Computed values

ordered Cd0.75Zn0.25Se (space group P3m1)
functional: PET-OMAD-S (machine-learned potential)
formation energy: -0.57 eV per atom

MnFe2Co (space group P2/m), (001) plane strained biaxially by +1%
functional: DFT-LDA
calculated band gap: 0.00 eV

Cd3Se2Te (space group P3m1)
functional: DFT (PBE)
volume: 32.0 Å³ per atom

MoW2O9 (space group Cmmm), uniaxially strained by +3% along [001]
functional: PET-OMat-S (machine-learned potential)
volume: 15.9 Å³ per atom

Ga4Te (space group P-421c)
functional: PET-OMat-S (machine-learned potential)
remark: doubtful: it relaxed to a cell whose proportions differ from the given one's by over 8%
volume: 23.0 Å³ per atom

Zr2WGe6 (space group C222), [100]–[010] shear strain: +3%
functional: DFT (PBE)
density of states within about 0.2 eV of the Fermi level: 0.298 states/eV per atom
energy relative to the unstrained cell: 4.376 meV/atom
shear stress: 2.745 GPa

NaTiNBr (space group R3m), -1% biaxial strain in the (11-20) plane
functional: DFT (PBEsol)
strain normal to the (11-20) plane: 0.431 %

WSSe (space group P-3m1)
functional: HSE06@PBE
calculated smallest direct gap: 2.323 eV
measured: WSSe (alloy, P63/mmc): optical gap 1.77 eV (1 layer, micro-photoluminescence peak)

GeO2 (space group Ima2)
functional: DFT (PBEsol)
volume: 19.2 Å³ per atom
measured: GeO2 (P42/mnm): volume 9.26 Å³/atom (diffraction)

ordered In0.5Ga0.5Se0.25Te0.75 (space group Fmm2), (100) plane strained biaxially by +1.5%
functional: r2SCAN meta-GGA
volume: 30.9 Å³ per atom

Al3P2As (space group P3m1)
functional: DFT (PBE)
formation energy: -0.58 eV per atom

Sc3RuIr2P3 (space group Amm2), (010) plane strained biaxially by +2%
functional: DFT-LDA
volume: 14.9 Å³ per atom

rock-salt HfN (space group Fm-3m), (001) plane strained biaxially by -1.6%
functional: DFT (PBE)
density: 14.07 g/cm³
mean distance to the nearest neighbour: 2.231 Å
shortest distance from N to its first shell of neighbours: 2.231 Å
longest distance from N to its first shell of neighbours: 2.281 Å
strain normal to the (001) plane: 0.622 %
measured: unstrained HfN (NaCl type, Fm-3m): density 13.8 g/cm³ (X-ray density)

C3Si (space group P3m1), +2.4% shear strain between [0001] and [1-100]
functional: DFT (PBEsol)
mean distance to the nearest neighbour: 1.641 Å
shortest distance from Si to its first shell of neighbours: 1.779 Å
longest distance from Si to its first shell of neighbours: 1.903 Å

full-Heusler TaFe2Al
functional: DFT (PBEsol)
density: 10.63 g/cm³
mean distance to the nearest neighbour: 2.531 Å
lattice constant a: 5.846 Å
mean distance from the Ta site to its 8 nearest neighbours: 2.531 Å

AlIn2GaO6 (space group P-6m2)
functional: MACE-MPA-0 (machine-learned potential)
elastic constant C44: 99.54 GPa
Poisson's ratio (Hill average): 0.300
longitudinal speed of sound in a polycrystal: 6.702 km/s
transverse speed of sound in a polycrystal: 3.582 km/s
elastic Debye temperature: 525.8 K

ordered LiBr0.5Cl0.5 (space group Imma)
functional: r2SCAN meta-GGA
energy relative to the P4/mmm order: -2.873 meV/atom

MnCu5 (space group P2/m), uniaxially strained by +0.75% along [001]
functional: DFT (PBE)
net magnetic moment: 0.60 μB per atom

ordered AlAs0.75Sb0.25 (space group Amm2)
functional: PBE+D3
formation energy: -0.37 eV per atom

WTe2, two-dimensional crystal
functional: DFT-LDA
ionization potential: 4.96 eV

CoTa2O6 (space group P42/mnm)
functional: DFT (PBEsol)
net magnetic moment: 0.33 μB per atom

KLaSn2O6 (space group I-42m)
functional: DFT (PBEsol)
volume: 13.2 Å³ per atom

W3Pt (space group Pm-3m)
functional: SevenNet-l3i5 (machine-learned potential)
volume: 16.0 Å³ per atom

SnSi5C6 (space group P3m1)
functional: DFT (PBE)
mean electron effective mass: 0.42 electron masses

MnBi2Se4, sheet
functional: DFT (PBE)
net magnetic moment: 0.71 μB per atom

AuAlTe2 (space group P3m1), (0001) plane strained biaxially by -3.6%
functional: DFT (PBEsol)
volume: 29.0 Å³ per atom

InGa2N3 (space group P3m1), (0001) plane strained biaxially by +2%
functional: DFT (PBEsol)
calculated band gap: 0.49 eV

Ge3SiO8 (space group C2), +1.6% biaxial strain in the (010) plane
functional: DFT (PBE)
mean electron effective mass: 0.53 electron masses

ScAuSi (space group P-6m2)
functional: SCAN
remark: doubtful: the average over energy may be far from the value at the Fermi level itself, and can even change the other way
density of states within about 0.2 eV of the Fermi level: 0.280 states/eV per atom

zinc-blende GaP (space group F-43m)
functional: B3LYP
calculated smallest direct gap: 3.136 eV
measured: smallest direct gap 2.78 eV (E0 end point of the alloy series)

InS, sheet, +1.5% biaxial strain in its plane
functional: PBEsol+D3
calculated smallest direct gap: 1.865 eV

trigonal Te (space group P3121), (0001) plane strained biaxially by +1%
functional: PBE+D3(BJ)
lattice constant a: 4.345 Å
lattice constant c: 5.905 Å
density: 6.585 g/cm³
strain normal to the (0001) plane: -0.777 %
measured: unstrained Te (hexagonal, P3121): a = 4.457, c = 5.927 Å; unstrained Te (hexagonal-rhombohedral, metallic, P3121): density 6.24 g/cm³